| formula | symmetry | case | method | remark | result | experiment |
|---|---|---|---|---|---|---|
| Zn3STe2 | Cmc21 | - | r2SCAN+D3(BJ) | - | electron band mass 0.14 m_0 | - |
| Rb2ThPbS4 | P2/m | - | hybrid DFT (HSE06) | - | computed band gap 2.62 eV | - |
| MgScCu2Ag2 | Imm2 | - | DFT (LDA) | - | mean density of states in a window of roughly ±0.4 eV centred on E_F 0.538 states/eV per atom | - |
| sodium peroxide | P-6m2 | - | CAM-B3LYP | - | volume 12.4 A^3/atom | NaO (P-62m): volume 12.48 Å³/atom (diffraction) |
| monoclinic BiBa2SbO6 | - | - | BLYP | doubtful: it includes the strain energy of another functional's geometry | formation energy from the elements -1.95 eV atom⁻¹ | - |
| Sc2GaP | R-3m | - | DFT (LDA) | - | mean density of states in a window of roughly ±0.2 eV centred on E_F 0.463 states/eV per atom; Fermi velocity averaged over the Fermi surface 4.936 10⁵ m/s | - |
| MgCs2C2O6 | R-3m | - | DFT (LDA) | - | computed band gap 2.86 eV | - |
| Mg2CaH6 | P4/mmm | biaxially strained by +2.4% in the (110) plane, cell otherwise fixed | DFT (LDA) | - | static relative permittivity 14.5 | - |
| TiCu2Al | F-43m | - | DFT (PBEsol) | without LO-TO splitting | highest Γ-point phonon frequency 352 1/cm | - |
| Al5P4As | Imm2 | - | DFT (PBEsol) | - | longitudinal wave speed c_L in a polycrystal 7.354 km/s; transverse acoustic velocity v_T in polycrystalline form 4.100 km/s; θ_D from the mean sound velocity 493.2 K | - |
| half-Heusler lithium zinc arsenide | F-43m | uniaxial ε_[110] = +2%, ε_⊥ = 0 | SCAN+rVV10 | - | energy relative to the unstrained structure 2.451 meV per atom; σ (uniaxial, tension positive) 2.339 GPa | - |
| quaternary Heusler CoFeMnSi | - | - | MACE-MPA-0 (machine-learned potential) | - | modulus of rigidity (Hill average) 112.6 GPa; Young's modulus (Voigt–Reuss–Hill average) 280.6 GPa; elastic tensor component C11 274.3 GPa; elastic tensor component C12 138.4 GPa; elastic tensor component C44 158.1 GPa; Poisson's ratio ν_H in the Hill approximation 0.245 | - |
| SiSn | P-6m2 | - | hybrid DFT (HSE06) | - | computed direct gap E_g,dir 0.714 eV | - |
| Al3GaAsSb3 | P3m1 | - | DFT (PBEsol) | - | minimum optical phonon frequency ω_min at the Γ point (imaginary modes negative) 39.69 1/cm | - |
| Pb2Si2CGe3 | Cm | - | DFT (r2SCAN) | - | formation energy from the elements 0.40 eV atom⁻¹ | - |
| WC-type zirconium monosulfide | P-6m2 | under biaxial strain of +1% in the (10-10) plane | rMS-RPBEl | - | volume 18.1 A^3/atom | unstrained ZrS (P4/nmm): volume 19.88 Å³/atom (diffraction) |
| Zn7CdSe2Te6 | Pmm2 | under biaxial strain of -1.6% in the (010) plane | DFT (r2SCAN) | - | minimum optical phonon frequency ω_min at the Γ point (imaginary modes negative) 31.37 1/cm; ε_∞ (isotropic average) 7.547; long-wavelength refractive index n_∞ averaged over polarisation directions 2.747 | - |
| GaInCu2Te4 | I-4 | - | hybrid DFT (HSE06) | - | computed band gap 1.56 eV | GaInCu2Te4 (alloy, I-42d): band gap 1.27 eV (film, optical absorption) |
| Pb2TlKCl6 | R3 | - | mBJ | - | computed band gap 4.08 eV | - |
| Pd2SrSiP | I4mm | cell parameters taken from SrPd2GeP | PET-OMAD-S (machine-learned potential) | without LO-TO splitting | highest Γ-point phonon frequency 316 1/cm | - |
| Ga2ZnGeN4 | I-42m | - | DFT (LDA) | - | formation energy from the elements -0.60 eV atom⁻¹ | - |
| Sn2CdZnO6 | R3 | - | MACE-MPA-0 (machine-learned potential) | - | modulus of rigidity (Hill average) 69.61 GPa; Young's modulus (Voigt–Reuss–Hill average) 182.5 GPa; highest zone-center phonon frequency of the computed cell 663.1 1/cm; mixing enthalpy with respect to R3c ZnSnO3 and R3c CdSnO3 9.427 meV per atom; Poisson's ratio ν_H in the Hill approximation 0.311; longitudinal wave speed c_L in a polycrystal 6.066 km/s | - |
| AlCa3O | Pm-3m | uniaxial [110] strain of -1% | AM05 | doubtful: the k-mesh, or the interpolation on it, may be too coarse | volume 22.0 A^3/atom | - |
| LiClF4 | I-4 | - | r2SCAN+D3(BJ)-ATM | - | computed band gap 4.07 eV | - |
| NbTiB4 | Pmmm | 1/1 SL | DFT (r2SCAN) | - | average distance from Nb to its 12 nearest neighbors 2.420 Å | - |
| ScTiS | P4/nmm | - | SOGGA11 | - | mean density of states in a window of roughly ±0.2 eV centred on E_F 1.129 states/eV per atom; max. atomic spin moment m_s 0.000 Bohr magnetons | - |
| TiSn2S3Se3 | P3m1 | on the lattice of ZrSn2S3Se3 | PET-OMAD-S+D3(BJ) (machine-learned potential) | without LO-TO splitting | highest Γ-point phonon frequency 327 1/cm | - |
| Ti2Mg2SrO7 | Imm2 | uniaxial [100] strain of -2% | rigid-ion Morse (force field) | doubtful | volume 11.2 A^3/atom | - |
| PdCo3Fe2 | P4mm | - | BLYP | - | computed band gap 0.00 eV | - |
| Cd3Zn3SeTe5 | P3m1 | - | DFT (r2SCAN) | - | minimum optical phonon frequency ω_min at the Γ point (imaginary modes negative) 20.70 1/cm; phonon thermal conductivity κ_ph in the plane normal to c at 300 K 2.580 W/(m·K) | - |
| LaBr2I | R-3m | - | HSE06+D3(BJ) | - | volume 31.9 A^3/atom | - |
| CaSrS2 | P4/mmm | - | PET-MAD-S 1.6 (machine-learned potential) | - | volume 25.5 A^3/atom | - |